CsKCd<sub>2</sub>AsP in C2/m was studied in PBEsol, where its polycrystalline shear modulus in the Voigt-Reuss-Hill approximation equals 18.96 GPa, its polycrystalline Young's modulus (Hill) equals 46.95 GPa, its frequency of the highest optical mode at Γ in the computed cell equals 285.2 cm⁻¹, its ΔE<sub>mix</sub> vs. P-3m1 CsKCd<sub>2</sub>P<sub>2</sub> and P-3m1 CsKCd<sub>2</sub>As<sub>2</sub> equals 1.484 meV per atom, its polycrystalline Poisson's ratio ν (Hill average) equals 0.238 and its longitudinal acoustic velocity (polycrystalline average) equals 3.474 km s⁻¹.
B<sub>2</sub>NP in I-42d was studied in AM05, where its heat of formation equals -0.60 eV per atom.
Within PBEsol, SrIn2S2Se2 in Cccm is found to have a lowest zone-center optical phonon frequency (negative if imaginary) of 46.17 cm⁻¹, a direction-averaged optical dielectric constant of 6.598, an average κ<sub>L</sub> at room temperature of 1.896 W m-1 K-1, an average lattice thermal conductivity of the isotopically pure crystal at room temperature of 1.909 W m-1 K-1 and an orientationally averaged refractive index in the long-wavelength limit of 2.569.
Within LDA, CdHgZn<sub>2</sub>Te<sub>4</sub> in Cm (+2% [100] uniaxial strain) is found to have an E(ε) − E(0) of 2.469 meV per atom and a uniaxial stress (+ tensile, − compressive) of 1.309 GPa.
Ba<sub>3</sub>CaRu<sub>2</sub>O<sub>9</sub> in P-3m1 was studied in r2SCAN, where its lattice parameter along the a axis equals 5.787 Å, its c-axis length equals 7.122 Å, its ρ equals 6.416 g/cm^3, its average nearest-neighbor distance ⟨d<sub>NN</sub>⟩ equals 2.144 Å and its mean nearest-neighbour (NN) distance of ruthenium for a coordination number of 6 equals 1.953 Å.
Fe<sub>3</sub>Co<sub>4</sub>Ga in P4/mmm was studied in HISS, where its volume per atom equals 11.9 Å3/atom.
Within PBEsol, MgZn<sub>3</sub>S<sub>4</sub> in P-43m (remark: doubtful: two programs disagree under PBEsol) is found to have a lowest zone-center optical phonon frequency (negative if imaginary) of 87.86 cm⁻¹.
Within PBEsol, V<sub>3</sub>AgCu in I4mm is found to have a room-temperature resistivity of 39.2 uOhm cm.
Within TM, Zr<sub>2</sub>GaN in C2/m is found to have a volume per atom of 15.9 Å3/atom.
Cu<sub>2</sub>Al<sub>2</sub>SO<sub>3</sub> in Cm was studied in SevenNet-0 (machine-learned potential), where its lowest zone-center optical phonon frequency (negative if imaginary) equals 84.12 cm⁻¹.
Within r2SCAN, MgHgSi<sub>2</sub>P<sub>4</sub> in I-4 is found to have a heat of formation of -0.33 eV per atom.
Within HISS+SOC, MgAuAl4 in C2/m is found to have a theoretical E<sub>g</sub> of 0.00 eV.
Within PBEsol, zincblende aluminum phosphide is found to have a theoretical smallest direct gap of 3.133 eV. Experiment gives it a smallest direct gap of 3.63 eV (zincblende, at zone centre, extrapolated to 0 K).
Within LDA, HfW<sub>2</sub>VC<sub>4</sub> in P4/mmm (with the lattice vectors of HfTa<sub>2</sub>VC<sub>4</sub>) is found to have a D(E) averaged from about 0.2 eV below to about 0.2 eV above E<sub>F</sub> of 0.485 states/eV per atom.
CdMg<sub>2</sub>Zn<sub>2</sub>S<sub>2</sub>Te<sub>3</sub> in Cm was studied in r²SCAN+rVV10, where its CBM effective mass equals 0.18 m_e.
Within MACE-MPA-0 (machine-learned potential), RbNaOsO<sub>4</sub> in I-4 is found to have a lowest zone-center optical phonon frequency (negative if imaginary) of 75.91 cm⁻¹.
Within SG4, Ga<sub>6</sub>Sb<sub>3</sub>Se<sub>2</sub>S in C2/m is found to have a theoretical E<sub>g</sub> of 0.00 eV.
Within PBEsol, La<sub>3</sub>As<sub>2</sub>Bi in P-3m1 is found to have a volume per atom of 30.6 Å3/atom.
Within HISS, PtAu<sub>4</sub> in I4/m (remark: doubtful) is found to have a D(E) averaged from about 0.4 eV below to about 0.4 eV above E<sub>F</sub> of 0.273 states/eV per atom.
Na2PSe4Tl in #121 was studied in HSE06, where its theoretical smallest direct gap equals 2.868 eV.
ZrPt6Al in P4/mmm was studied in EAM (force field), where its polycrystalline shear modulus in the Voigt-Reuss-Hill approximation equals 29.26 GPa, its polycrystalline Young's modulus (Hill) equals 83.41 GPa, its elastic constant C<sub>11</sub> equals 209.8 GPa, its elastic constant C<sub>12</sub> equals 176.6 GPa, its elastic constant C<sub>13</sub> equals 171.4 GPa and its elastic constant C<sub>33</sub> equals 219.8 GPa.
barium disulfide in Immm was studied in OFR2, where its volume per atom equals 29.4 Å3/atom. In experiments on BaS2 (C2/c), the volume is 29.04 Å³/atom (diffraction).
Within PBEsol, Zr<sub>5</sub>SiN<sub>8</sub> in R-3m (remark: doubtful) is found to have a direction-averaged optical dielectric constant of 10.39 and an orientationally averaged refractive index in the long-wavelength limit of 3.224.
Within PET-MAD-S 1.6 (machine-learned potential), silver tetrafluoroborate in Cmcm (remark: without LO-TO splitting) is found to have a maximum zone-center phonon frequency (no LO-TO splitting) of 1050 cm⁻¹.
Within PBEsol, orthorhombic cesium lead bromide (+2.4% [100] uniaxial strain) is found to have a theoretical E<sub>g</sub> of 2.80 eV.
Within LDA, Ca3SiO5 in P-43m (on the lattice of Ca3GeO5) is found to have an ε(0) of 13.0.
Within HSE06, lead(II) oxide in Imm2 (under biaxial strain of +1.6% in the (001) plane) is found to have a theoretical E<sub>g</sub> of 1.99 eV. When unstrained PbO (phase not stated) is measured, the band gap is 2.0 eV (indirect).
LiHfIrGe in F-43m was studied in LDA (remark: without LO-TO splitting), where its maximum zone-center phonon frequency (no LO-TO splitting) equals 399 cm⁻¹.
Within HISS+SOC, CaPbSO<sub>6</sub> in P312 is found to have a theoretical smallest direct gap of 4.530 eV, a polycrystalline shear modulus in the Voigt-Reuss-Hill approximation of 54.68 GPa, a polycrystalline Young's modulus (Hill) of 142.5 GPa, an elastic constant C<sub>11</sub> of 286.5 GPa, an elastic constant C<sub>12</sub> of 160.5 GPa and an elastic constant C<sub>13</sub> of 49.50 GPa.
Within N12, Pd<sub>2</sub>InGa in P4/mmm is found to have a volume per atom of 15.9 Å3/atom.
Cu<sub>2</sub>AlBS<sub>4</sub> in I-4 (under biaxial strain of +0.8% in the (001) plane) was studied in HISS, where its theoretical smallest direct gap equals 3.447 eV, its E(ε) − E(0) equals 0.797 meV per atom and its mean biaxial stress (tension positive) equals 0.970 GPa.
lutetium niobate in P4/nbm was studied in r2SCAN, where its CBM effective mass equals 3.37 m_e.